Na4SiO4 (P-1): theory against experiment

Formation energy. Calculations give -2.286 eV/atom with r²SCANh, -2.278 eV/atom with r2SCAN meta-GGA, -2.141 eV/atom with HSE06 hybrid DFT, -2.308 eV/atom with r²SCAN+rVV10, -2.111 eV/atom with SevenNet-0 (machine-learned potential), -2.071 eV/atom with DFT (PBE) and -2.092 eV/atom with DFT (PBEsol). Experiment gives -2100 kJ/mol, or -2.42 eV/atom (formation enthalpy, 298 K, Kubaschewski's thermochemical tables), -2083 kJ/mol, or -2.3985 eV/atom (formation enthalpy, 298 K), -490.3 kcal/mol, or -2.362 eV/atom (formation enthalpy, single crystal, 298 K) and -507.25 kcal/mol, or -2.4441 eV/atom (formation enthalpy, 298 K).

Density. Calculations give 2.552 g/cm³ with DFT (PBE), 2.71 g/cm³ with r²SCANh, 2.72 g/cm³ with r²SCAN+rVV10, 2.639 g/cm³ with DFT (PBEsol), 2.69 g/cm³ with r2SCAN meta-GGA and 2.66 g/cm³ with HSE06 hybrid DFT. In the lab it is 2.65 g/cm³.

Volume. Calculations give 13.2 Å³/atom with PET-OMat-S (machine-learned potential), 12.47 Å³/atom with r²SCAN+rVV10, 12.53 Å³/atom with r²SCANh, 12.76 Å³/atom with HSE06 hybrid DFT, 13.21 Å³/atom with DFT (PBE), 12.62 Å³/atom with r2SCAN meta-GGA, 13.24 Å³/atom with SevenNet-0 (machine-learned potential), 12.87 Å³/atom with DFT (PBEsol) and 12.79 Å³/atom with the RPA on the volume (on PBEsol's orbitals). In the lab it is 12.71 Å³/atom (diffraction).